| Crystal | Symmetry | Case | Theory | Remark | Result | lab value |
|---|---|---|---|---|---|---|
| AuScSeTe | P3m1 | at 2 GPa | PBE | - | volume 27.6 Å³ per atom | - |
| SiSn | Ama2 | - | MS2 | - | volume 26.9 Å³ per atom | - |
| ScBa2TaO6 | Amm2 | on the lattice of ScPb2TaO6 | PBEsol | doubtful | mean electron mass 0.57 electron masses | - |
| potassium germanium iodide (KGeI3) | R3m | - | HSE06@PBE | - | computed smallest direct gap 1.395 eV | - |
| Pt3Au | Pm-3m | - | MACE-MPA-0 (machine-learned potential) | - | lowest optical phonon at the zone centre (negative if imaginary) 97.23 cm⁻¹ | - |
| AlInN2 | R3m | - | PBE | - | computed band gap 0.77 eV | Al0.5In0.5N (alloy, wurtzite, P63mc): optical gap 2.56 eV (film, sputtered on sapphire, degenerate n-type 10^20-10^21 cm-3, Burstein-Moss shifted) |
| Li2MgNiF7 | Imma | - | PBE+U | - | net moment 0.00 μB per atom | - |
| ZrPCl | P3m1 | +1.2% biaxial strain in the (0001) plane | LDA | - | lowest optical phonon at the zone centre (negative if imaginary) 142.3 cm⁻¹ | - |
| B2 ruthenium aluminide | Pm-3m | +3% biaxial strain in the (001) plane | CHGNet 0.3.0 (machine-learned potential) | - | lowest optical phonon at the zone centre (negative if imaginary) 150.8 cm⁻¹ | - |
| Ge9Si2C5 | Pm | - | r2SCAN | doubtful: it includes the strain energy of another functional's geometry | energy of formation 0.67 eV per atom | - |
| lithium tetrafluoroantimonate (LiSbF4) | R-3m | - | SevenNet-0 (machine-learned potential) | - | elastic constant C44 27.74 GPa; Poisson's ratio (Hill average) 0.326; longitudinal speed of sound in a polycrystal 3.869 km/s; transverse speed of sound in a polycrystal 1.964 km/s; elastic Debye temperature 277.1 K | - |
| Ge3Si | C2/m | -3% biaxial strain in the (001) plane, other dimensions held | PBE | - | energy relative to the unstrained cell 23.07 meV/atom; mean in-plane stress, positive in tension -5.707 GPa | - |
| VNi5Co4 | P4/mmm | - | PET-OMat-S (machine-learned potential) | - | volume 11.2 Å³ per atom | - |
| BiSb3S6 | - | sheet | PBE | doubtful: the cells may differ in a second way, such as a distortion that only some of them made, so their differences needn't come from the stated change | computed smallest direct gap 1.566 eV | - |
| Fe3Ag | Pm-3m | - | PET-OMat-S (machine-learned potential) | - | lowest optical phonon at the zone centre (negative if imaginary) 123.1 cm⁻¹ | - |
| InAl2GaP3Sb | P1 | - | SevenNet-l3i5 (machine-learned potential) | - | lowest optical phonon at the zone centre (negative if imaginary) 70.25 cm⁻¹ | - |
| YCuF2Cl2 | P4mm | - | r2SCAN+rVV10 | - | volume 16.9 Å³ per atom | - |
| Ag2H | P-3m1 | - | r2SCAN | without LO-TO splitting | top optical phonon 305 cm⁻¹ | - |
| rock-salt TaC | Fm-3m | -3% uniaxial strain along [111], other dimensions held | LAK | - | computed band gap 0.00 eV | - |
| HfSi2O6 | C222 | +3.6% shear strain between [100] and [010] | LDA | - | energy relative to the unstrained cell 1.687 meV/atom; shear stress 0.918 GPa | - |
| In3Br2I | P-6m2 | - | PBEsol | - | energy of formation -0.62 eV per atom | - |
| TiS2 | Fm-3m | on the lattice of ZrS2 | PW91 | - | computed band gap 0.00 eV | TiS2 (P-3m1): band gap 0.3 eV (give or take 0.1, an indirect gap, at an unstated temperature, by angle-resolved photoemission, on a nearly stoichiometric sample) |
| HfTa3C4 | Pm-3m | on the lattice of Ta3NbC4 | PBEsol | - | bulk modulus 351 GPa | - |
| Sc2GaAlS5O | Cm | - | MACE-MPA-0 (machine-learned potential) | - | energy of formation -1.55 eV per atom | - |
| Ga2TiO5 | C2/c | +0.8% uniaxial strain along [010] | PBE | - | computed smallest direct gap 2.448 eV | - |
| Al2PSb | R3m | Pm order with 50% unlike pairs | SevenNet-0+D3(BJ) (machine-learned potential) | - | energy relative to the R3m order 0.000 meV/atom | - |
| elpasolite cesium lithium yttrium chloride | Fm-3m | at 6 GPa | LDA (VWN) | - | computed band gap 4.61 eV | Cs2LiYCl6 (Fm-3m) at ambient pressure: band gap 7.5 eV (estimate from optical spectroscopy) |
| TiO2-II | Pbcn | -3% uniaxial strain along [010] | Buckingham (force field) | - | energy relative to the unstrained cell 6.809 meV/atom; uniaxial stress, positive in tension -7.318 GPa | - |
| AgAsO2 | P4mm | on the lattice of AgSbO2 | LDA | - | mean Fermi velocity 2.405 10⁵ m/s | - |
| TaWMoAs3 | P-6m2 | on the lattice of TaWMoP3 | vdW-DF-cx | - | density of states within about 0.4 eV of the Fermi level 0.407 states/eV per atom | - |
| WP | P-6m2 | - | WC | - | density of states within about 0.2 eV of the Fermi level 0.379 states/eV per atom; mean Fermi velocity 6.866 10⁵ m/s | - |
| Ti2TaNi2PdGe3 | Amm2 | +1.5% biaxial strain in the (001) plane | PBEsol | - | volume 14.4 Å³ per atom | - |